Calculated properties

- Ni2Cu7 (space group P-31m): DFT (r2SCAN) electronic DOS in a window of about ±0.4 eV centered on the Fermi energy 0.543 states/eV per atom
- Nb2W4Mo3 (space group P-3m1), neutral W-on-Mo antisite (next to 8 W), 36-atom cell, from the pure elements: DFT (r2SCAN) formation energy E_f -0.07 eV
- β-Ge3N4 (space group P63/m), Mn at the Ge position, 1 out of 18: DFT (PBEsol) total spin moment per cell 3 Bohr magnetons, highest spin moment of any atom 2.258 Bohr magnetons
- V3Mo (space group Fm-3m): r2SCAN+D3(BJ) electronic DOS in a window of about ±0.4 eV centered on the Fermi energy 1.330 states/eV per atom
- Ag7Al (space group Fm-3m), Tl at the Al position, 1 out of 4: DFT (LDA) (remark: doubtful: it includes the strain energy of another functional's geometry) ΔE_sub 0.73 eV
- antiferrodistortive SrTiO3, Sb at the Ti position, 1 out of 8: hybrid DFT (HSE06) theoretical widest band gap in the vicinity of the Fermi level 3.488 eV, theoretical energy of the lowest unoccupied state relative to the highest occupied state 0.000 eV [lab value: SrTiO3 (perovskite, I4/mcm): band gap = 3.25 eV (single crystal, 8 K, time-gated photoluminescence)]
- Cd4ZnSeTe4 (space group I-4m2), neutral Te-on-Cd antisite defect (next to 2 Se and 2 Te), 30-atom host supercell: hybrid DFT (HSE06) mean outward relaxation of the nearest neighbours around the defect 0.136 Å, displacement d_max of the most displaced host atom 0.400 Å
- Y2Ni4CuP3 (space group P-4m2), neutral Cu-on-Ni antisite (site 3 of 3), 40-atom cell, from the pure elements: DFT (r2SCAN) formation energy E_f 0.72 eV
- Pb4SeTe3 (space group Pmmm), Bi at the Pb position (site 2 of 3), 1 out of 16: MACE-MPA-0 (machine-learned potential) ΔE_sub 0.49 eV
- HfTi4C5 (110) (space group I4/mmm), 4.4 Å thick: hybrid DFT (HSE06) theoretical band gap 0.00 eV
- MoRuNi (010) (space group P21/m), 10.6 Å thick: DFT (r2SCAN) theoretical band gap 0.00 eV
- GeSi3 (space group P3m1), Sn at the Si position (site 3 of 6), 1 out of 24: hybrid DFT (HSE06) (remark: doubtful: it includes the strain energy of another functional's geometry) ΔE_sub 0.60 eV
- Cu2HgSiSe2Te2 (space group Fmm2), neutral Si vacancy, 32-atom cell, from the pure elements: DFT (PBEsol) formation energy E_f 1.71 eV
- scheelite-type SrMoO4 (space group I41/a), Rh at the Mo position, Rh doping level: 12.5%: hybrid DFT (HSE06) theoretical widest band gap in the vicinity of the Fermi level 1.720 eV, theoretical energy of the lowest unoccupied state relative to the highest occupied state 1.720 eV, total spin moment per cell 1 Bohr magnetons, highest spin moment of any atom 0.400 Bohr magnetons
- Sr2Pt4Zn3In (space group P-4m2), neutral Sr-on-Pt antisite defect (site 1 of 3), 30-atom host supercell: hybrid DFT (HSE06) electronic DOS in a window of about ±0.4 eV centered on the Fermi energy 0.335 states/eV per atom
- TiV5Sn2 (space group P-4m2): rMS-RPBEl electronic DOS in a window of about ±0.4 eV centered on the Fermi energy 1.333 states/eV per atom
- Cd2Zn3S5 (space group C2): PBE0 theoretical widest band gap in the vicinity of the Fermi level 3.394 eV, theoretical energy of the lowest unoccupied state relative to the highest occupied state 3.394 eV
- TiPd2Zn (space group I4/mmm), V substituting for Ti, 1 in 8: optPBE-vdW (remark: doubtful: it includes the strain energy of another functional's geometry) ΔE_sub 1.12 eV
- Ti2ZrMoSeS7 (space group Cm): hybrid DFT (HSE06) (remark: doubtful: it includes the strain energy of another functional's geometry) mixing enthalpy with respect to C2/m Ti2ZrMoSe8 and C2/m Ti2ZrMoS8 -1.528 meV/atom
- La2Ir3RhSi4 (space group P-4m2), neutral Ir-on-Rh antisite, 40-atom cell: LAK electronic DOS in a window of about ±0.4 eV centered on the Fermi energy 0.348 states/eV per atom
- Ga6Al2Se5S3 (space group P3m1), P at the S position (site 2 of 3), 1 out of 9: vdW-DF (remark: doubtful: it includes the strain energy of another functional's geometry) ΔE_sub 2.02 eV
- VZnPt7 (space group Imm2): HISS mean atomic volume 14.5 Å³ per atom
- Ag2AlTe3 (space group Cc), neutral Ag-on-Al antisite defect, 36-atom host supercell: AM05 electronic DOS in a window of about ±0.4 eV centered on the Fermi energy 0.522 states/eV per atom
- Rb3O4F (space group I4/mmm), (100) surface, 10.1 Å film: DFT (PBEsol) specific surface energy 0.29 J/m^2
- Cs4Fe2O5 (space group C2/c), Mg at the Fe position, 1 out of 8: DFT (r2SCAN) (remark: not the ground state) total spin moment per cell 34 Bohr magnetons, highest spin moment of any atom 3.732 Bohr magnetons
- BeHgS2 (space group Pmn21): hybrid DFT (HSE06) theoretical smallest valence-to-conduction band gap at the same k-point 2.093 eV
- Nb6MoCr (space group I4/mmm), (100) surface, 6.8 Å film: DFT (PBEsol) (remark: doubtful: the cells may be in different spin or electronic states, so their differences needn't come from the stated change) nearest-neighbor distance averaged over all atoms 2.698 Å, extent of the slab's atomic coordinates along the surface normal 4.547 Å, minimum interatomic distance 2.593 Å
- Ga5Sb2AsSe3 (space group Pmm2): hybrid DFT (HSE06) bulk modulus B0 39 GPa
- MgH2OCl2 (001) (space group Pnma), 11.3 Å thick: HSE12 electron affinity (EA) 2.42 eV
- Ba2Cu3BiO6 (space group P4/mmm): DFT (PBEsol) mean atomic volume 14.8 Å³ per atom
- Cr2PdTe6, neutral Cr monovacancy in a sheet, 36-atom host supercell: DFT (r2SCAN) workfunction 5.22 eV
- CdHgTe2 (110) (space group I-42d), 11.5 Å thick: DFT (r2SCAN) specific surface energy 0.21 J/m^2